DFT results

With DFT (PBEsol), we obtain for Nb$_{2}$Te$_{3}$ (space group #12) an a of 14.86 Å, a b-axis lattice constant of 3.637 Å, a length of lattice vector c of 10.49 Å, a ρ of 8.047 g/cm3, a mean nearest-neighbour distance of 2.766 Å and a cell angle beta (conventional cell) of 124.1 °.
With r²SCAN+D3(BJ), we obtain for a neutral fluorine-site vacancy (site 1 of 6) in BaRh$_{2}$F$_{12}$ (space group #2) (vs. pure elements, 30 atoms/cell) an energy of formation of 2.44 eV.
Calculations on Cs$_{2}$TaBr$_{4}$I$_{2}$ (space group #139) with DFT (r2SCAN) (remark: doubtful: two programs disagree under PBEsol) yield an average volume per atom of 38.7 Å3/atom.
With HSEsol, we obtain for TiO$_{2}$ (space group #62) a calculated min. direct gap of 4.868 eV. In the lab, TiO2 (anatase, I41/amd) shows a smallest direct gap of 3.98 eV (experiment quoted from earlier work).